First-principles data

According to PBEsol, the (110) surface plane of cubic Mn₃Ga (Fm3̄m) (4.0 Å slab) (remark: not the ground state; doubtful) has a magnetic moment of 0.59 μ_B/atom.
At the LDA level, Co₂B (I4/mcm) shows a magnetic moment of 0.67 μ_B/atom. Measurements on Co2B (I4/mcm) find a saturation moment per atom of 0.5222 μB (single crystal, easy-axis spontaneous magnetization from Arrott-Belov plots).
At the LDA level, MnGaSn (P4/nmm) shows a magnetic moment of 0.53 μ_B/atom.
According to PBEsol, a two-dimensional crystal of CrCo₃S₄Br₄ has a magnetic moment of 0.25 μ_B/atom.